Calculated properties

Compound, Space group, System, measured, Functional, Remark, V/N [A^3/atom]
orthorhombic Cu₅Pt₅InPb, Pmm2, "m/n superlattice, m = 2, n = 2", -, DFT (r2SCAN), -, 14.9
Na2SrCaSb2, P-4m2, 1 + 1 superlattice, -, hybrid DFT (HSE06), -, 35.2
Hg2SnGeAs2P2, P-4, 2 + 2 superlattice, -, DFT (r2SCAN), -, 25.4
orthorhombic Ce₂IrPtSi₂, Imm2, "m/n superlattice, m = 1, n = 1", -, DFT-PBEsol, -, 20.0
monoclinic CuAgAs₂S₂, P2₁/c, "m/n superlattice, m = 2, n = 2", -, DFT-PBEsol, -, 20.8
tetragonal Hf₂TaNbCr₈, P-4m2, "m/n superlattice, m = 2, n = 2", -, DFT-PBEsol, -, 13.9
orthorhombic ZrTiSi₂O₈, Pmma, "m/n superlattice, m = 2, n = 2", -, rigid-ion Morse (force field), -, 10.6
tetragonal cupric oxide, P4₂/mmc, -, CuO (C2/c): volume 9.85 Å³/atom (diffraction), hybrid DFT (HSE06), -, 10.9
tetragonal Co₄Ag₂AlSn, P4/mmm, "m/n superlattice, m = 2, n = 2", -, DFT (LDA), -, 12.8
orthorhombic HfTiCo₂B₆, Amm2, "m/n superlattice, m = 1, n = 1", -, r²SCAN+rVV10, -, 8.6
LaCd3, Fm-3m, -, -, DFT-PBEsol, -, 24.0
hexagonal Ti₄GeBCP, P-6m2, "m/n superlattice, m = 2, n = 2", -, DFT (r2SCAN), -, 13.4
orthorhombic tin monoxide, Pbcm, -, SnO (P4/nmm): volume 17.46 Å³/atom (diffraction), DFT (LDA), -, 16.8
TiRhCu2Ni2, Imm2, 1 + 1 superlattice, -, HISS, -, 12.1
Fe2CoNi4W, P4/mmm, 1 + 1 superlattice, -, PET-OMat-S (machine-learned potential), -, 11.5
triclinic FePtCo₂Mn₄Pd₄, P1, "m/n superlattice, m = 4, n = 4", -, DFT-PBEsol, doubtful, 13.0